Crystal, Symmetry, System, Method, Remark, Result, measured
SnSi11, C222, on the lattice of GeSi11, DFT (LDA), -, DOS within ~0.4 eV of E_F 0.356 states/eV per atom, -
AgCoLaSi2, I-4m2, -, DFT-PBEsol, -, crystal density 6.918 g/cc; average nearest-neighbor distance ⟨d_NN⟩ 2.590 Å; unit cell dimension a 4.152 Å; c 10.08 Å; average Ag-site bond length (4 nearest neighbors) 2.450 Å, -
Mn3K2Cs2O5, P-1, -, PBE+U, -, E_form -1.68 eV per atom, -
HfZrRuN3, P-3m1, on the lattice of HfZrNbN3, DFT-PBEsol, -, calculated VBM–CBM gap 0.00 eV, -
chromium diselenide (CrSe2), -, free-standing 2D crystal, DFT-PBE, -, magnetization M 0.71 μB/atom, -
SeMoO6, P4/mmm, -, PET-MAD-S 1.6 (machine-learned potential), -, bulk modulus K 166 GPa, -
rock-salt silver monochloride, Fm-3m, uniaxial strain ∥ [001]: +3%, r2SCAN+D4, without LO-TO splitting, highest-frequency Γ mode without LO–TO splitting 135 1/cm, "unstrained AgCl (Fm-3m): highest zone-centre phonon 119 cm⁻¹ (25 K, far-infrared reflection)"
NaK3Te2O8, P-3m1, -, DFT-r2SCAN, -, bulk modulus K 31 GPa, -
InGa2AlO6, R3, -, DFT-PBEsol, doubtful, direction-averaged hole mass m_h (harmonic mean) 1.674 m_0, -
MnFe2Ni9, Cmmm, +0.8% biaxial strain in the (001) plane, BLYP, -, magnetization M 1.22 μB/atom, -
ZnCdSSe, Pmm2, -, DFT-PBE, -, atomic volume 24.6 A^3/atom, -
TaSnTe4, P-6m2, +4.5% shear strain between [11-20] and [0001], r2SCAN+rVV10, -, DOS within ~0.2 eV of E_F 0.768 states/eV per atom, -
TaWS3Se, P3m1, -, DFT (LDA), -, E_form -1.01 eV per atom, -
Hf2PbSiO8, Imm2, -, DFT-PBEsol, -, E_form -2.62 eV per atom, -
scheelite zirconium orthogermanate, -, -, DFT-PBE, -, C33 276.9 GPa; C44 65.69 GPa, -
Cu2Sc, I4/mmm, -, PET-OMAD-S (machine-learned potential), without LO-TO splitting, highest-frequency Γ mode without LO–TO splitting 266 1/cm, -